Crystal	Space group	System	Functional	Result	experiment
ordered Sc0.75Al0.25N	No. 65	-	GW (G0W0 from PBE)	theoretical electronic band gap 1.2 eV	-
ZnTe	P63mc	-0.5% uniaxial strain along [0001]	LDA	average volume per atom 28 Å³/atom	unstrained ZnTe (F-43m): volume 28.08 Å³/atom (diffraction)
SnZn6SeTe6	No. 8	-	PBE	reciprocal of the direction-averaged inverse hole effective mass 0.463 m₀	-
SnNbS4	No. 156	in the unit cell of SnPtS4	LDA	D(E) averaged from about 0.2 eV below to about 0.2 eV above EF 0.452 states/eV per atom	-